First-principles data

Q: What does LAK give for ordered Sn0.75Si0.25O2 [P2/m, No. 10]?
A: The directionally averaged hole effective mass (harmonic mean) is 1.657 mₑ.

Q: What does PBE give for Lu2SiO5 [P2_1/c, No. 14] (-2.25% biaxial strain in the (001) plane, other dimensions held) (remark: doubtful)?
A: The strain energy Es is 16.21 meV/atom.

Q: What does PBE+D3(BJ) give for TaReS3Se [P3m1]?
A: The atomic volume is 18.2 Å3/atom.

Task: estimate the PBE result for ordered Mg0.5Zn0.5F2 [Cmmm, No. 65].
Answer: static dielectric constant κ 6.6

Task: estimate the SevenNet-0 (machine-learned potential) result for Zn2SeTe [Pmn21].
Answer: lowest optical phonon frequency at Γ (imaginary shown as negative) 40.40 cm-1

Q: What does MACE-MPA-0 (machine-learned potential) give for ZnMg3S2Se2 [I4/mmm, No. 139] (+2.25% uniaxial strain along [100], other dimensions held)?
A: The strain energy Es is 3.560 meV/atom and the stress along the uniaxial loading direction (positive for tension) is 2.551 GPa.

Q: What does r2SCAN give for ordered AlP0.5As0.5 [Ima2, No. 46]?
A: The directionally averaged hole effective mass (harmonic mean) is 0.309 mₑ, the arithmetic mean of the Voigt and Reuss shear moduli is 48.22 GPa, the Hill-averaged Young's modulus is 121.2 GPa, the highest Γ-point phonon frequency of the simulation cell is 417.9 cm-1 and the E − E(R3m ordering) is -0.734 meV/atom.

Task: estimate the PBEsol result for Ga3AlO6 [Cm] (-1.5% biaxial strain in the (001) plane).
Answer: computed Eg^dir 2.837 eV
When Al0.5Ga1.5O3 (alloy, monoclinic beta, C2/m) is measured, the band gap is 5.15 eV (film, XPS energy loss onset).

Task: estimate the rigid-ion Morse (force field) result for ordered Mg0.5Zn0.5O [R3m, No. 160] (+1.2% uniaxial strain along [11-20]).
Answer: atomic volume 11.9 Å3/atom

Q: What does PBEsol give for TiVO4 [Cmmm]?
A: The unit cell dimension a is 6.440 Å, the unit-cell parameter b is 6.501 Å, the c-axis lattice parameter is 2.875 Å, the calculated density is 4.492 g/cm³, the average nearest-neighbor distance ⟨dNN⟩ is 1.919 Å and the minimum first-shell coordination distance d_min of O is 1.909 Å.

Q: What does PBE+D3(BJ) give for ordered HfSe0.75S1.25 [Cm, No. 8] (Cm order with 58% unlike pairs)?
A: The atomic volume is 22.6 Å3/atom.

Q: What does PET-OMat-S (machine-learned potential) give for Ni2PdPtSi4 [Pm, No. 6] (+0.8% biaxial strain in the (001) plane)?
A: The atomic volume is 13.8 Å3/atom.

Q: What does PBE give for Al2LaGe2 [P-3m1, No. 164] (+1.5% biaxial strain in the (0001) plane) (remark: without LO-TO splitting)?
A: The ω_max(Γ) is 266 cm-1.

Task: estimate the SevenNet-l3i5 (machine-learned potential) result for IrPd3 [P-6m2] (remark: without LO-TO splitting).
Answer: ω_max(Γ) 204 cm-1

Task: estimate the PET-OMAD-S (machine-learned potential) result for ordered CuS0.75Se0.25 [P3m1, No. 156].
Answer: E_form -0.19 eV per atom

Task: estimate the LDA result for IrMoGe2 [P2_1, No. 4].
Answer: E_form -0.16 eV per atom